{"compound": "magnesium cobalt platinum antimonide (Mg2CoPtSb2)", "space_group": "P-4m2, tetragonal", "method": "PET-OMat-S (machine-learned potential)", "V/N [Å³ per atom]": 20.0}
{"compound": "BaIr2Cd intermetallic", "space_group": "R-3m, rhombohedral", "method": "PET-OMat-S (machine-learned potential)", "V/N [Å³ per atom]": 26.9}
{"compound": "Mg2PbSiSb4", "space_group": "I-4", "system": "-0.8% biaxial strain in the (001) plane", "method": "vdW-DF2", "V/N [Å³ per atom]": 36.3}
{"compound": "LiMg2GaS4", "space_group": "I-42m", "method": "AM05", "V/N [Å³ per atom]": 21.5}
{"compound": "Cr7Al2 intermetallic", "space_group": "P-3m1, trigonal", "method": "hybrid DFT (HSE06)", "V/N [Å³ per atom]": 11.7}
{"compound": "Hf2Se (dihafnium selenide)", "space_group": "P6_3/mmc, hexagonal", "method": "DFT (PBEsol)", "V/N [Å³ per atom]": 20.3}
{"compound": "CsK3H4", "space_group": "I4/mmm", "system": "at 4.5 GPa", "method": "DFT (r2SCAN)", "V/N [Å³ per atom]": 20.3}
{"compound": "MgYAuGa", "space_group": "F-43m", "method": "DFT (PBEsol)", "V/N [Å³ per atom]": 19.8}
{"compound": "Zr2MoAu intermetallic", "space_group": "Fm-3m, cubic", "system": "+3% biaxial strain in the (001) plane", "method": "DFT (PBEsol)", "V/N [Å³ per atom]": 19.0}
{"compound": "NbO2", "space_group": "Pa-3", "lab value": "NbO2 (I41/a): volume = 11.72 Å³/atom (diffraction)", "method": "OFR2", "V/N [Å³ per atom]": 10.6}
{"compound": "wurtzite ZnS", "space_group": "P63mc", "system": "-1% biaxial strain in the (10-10) plane", "lab value": "unstrained ZnS (P63mc): volume = 19.81 Å³/atom (diffraction)", "method": "vdW-DF2", "V/N [Å³ per atom]": 21.4}
{"compound": "LiSeAsS", "space_group": "Pm, monoclinic", "method": "vdW-DF2", "V/N [Å³ per atom]": 23.7}
{"compound": "ZnSiN2 (zinc silicon nitride)", "space_group": "R-3m, rhombohedral", "system": "at 8 GPa", "method": "DFT (PBEsol)", "V/N [Å³ per atom]": 8.3}
{"compound": "InGa2TeSe2", "space_group": "P3m1, trigonal", "method": "r²SCAN+D3(BJ)", "V/N [Å³ per atom]": 28.1}
{"compound": "RbSrCaO6I", "space_group": "R3, rhombohedral", "method": "hybrid DFT (HSE06)", "V/N [Å³ per atom]": 16.2}
{"compound": "strontium silver antimonide (SrAgSb)", "space_group": "P6_3/mmc, hexagonal", "lab value": "volume = 27.93 Å³/atom (diffraction)", "method": "PET-OMAD-S (machine-learned potential)", "V/N [Å³ per atom]": 27.4}
{"compound": "Mo2Si3C5", "space_group": "R3m, rhombohedral", "system": "-0.5% uniaxial strain along [0001]", "method": "HISS", "V/N [Å³ per atom]": 11.1}
{"compound": "cadmium mercury zinc sulfide (CdHgZn2S4)", "space_group": "Cm, monoclinic", "system": "at 2 GPa", "method": "hybrid DFT (HSE06)", "V/N [Å³ per atom]": 22.1}
{"compound": "Mg4SnGeO8", "space_group": "F-43m, cubic", "method": "PBEsol+D3(BJ)", "V/N [Å³ per atom]": 10.6}
{"compound": "GeBiTe3", "space_group": "R-3, rhombohedral", "system": "+4.5% uniaxial strain along [1-100]", "method": "PET-OMat-S+D3(BJ) (machine-learned potential)", "V/N [Å³ per atom]": 32.4}
{"compound": "strontium copper silver arsenide (Sr3CuAg2As3)", "space_group": "R32, rhombohedral", "system": "at 6 GPa", "method": "hybrid DFT (HSE06)", "V/N [Å³ per atom]": 22.4}
{"compound": "Hg5Se3Te2", "space_group": "C2/m, monoclinic", "method": "DFT (r2SCAN)", "V/N [Å³ per atom]": 25.7}
{"compound": "molybdenum ruthenium germanide (MoRuGe)", "space_group": "P-6m2, hexagonal", "method": "hybrid DFT (HSE06)", "V/N [Å³ per atom]": 14.3}
{"compound": "Cu2In4SbPSe4", "space_group": "C222, orthorhombic", "method": "BEEF-vdW", "V/N [Å³ per atom]": 28.0}
{"compound": "SrCd2PbTeSe3", "space_group": "Pm, monoclinic", "method": "hybrid DFT (HSE06)", "V/N [Å³ per atom]": 32.1}
{"compound": "Co4PtNi intermetallic", "space_group": "P6/mmm, hexagonal", "method": "PET-OMat-S (machine-learned potential)", "V/N [Å³ per atom]": 11.9}
{"compound": "cadmium bismuth nitride (CdBi3N)", "space_group": "Pm-3m, cubic", "method": "DFT (r2SCAN)", "V/N [Å³ per atom]": 24.6}
{"compound": "nickel silicide (Ni5Si)", "space_group": "Cmmm, orthorhombic", "method": "MS-PBEl", "V/N [Å³ per atom]": 10.4}
{"compound": "rubidium potassium gold arsenide (RbKAuAs)", "space_group": "P2_1/m, monoclinic", "method": "r²SCAN+D3(BJ)", "V/N [Å³ per atom]": 30.2}
{"compound": "Sc2AuIn intermetallic", "space_group": "P4/mmm, tetragonal", "system": "at 1 GPa", "method": "r²SCAN-L", "V/N [Å³ per atom]": 20.8}
{"compound": "Al4NAs2P", "space_group": "I-4, tetragonal", "method": "PET-OMAD-S (machine-learned potential)", "V/N [Å³ per atom]": 18.3}
{"compound": "fluorite-type platinum dialuminide", "lab value": "volume = 17.20 Å³/atom (diffraction)", "method": "SCAN", "V/N [Å³ per atom]": 16.8}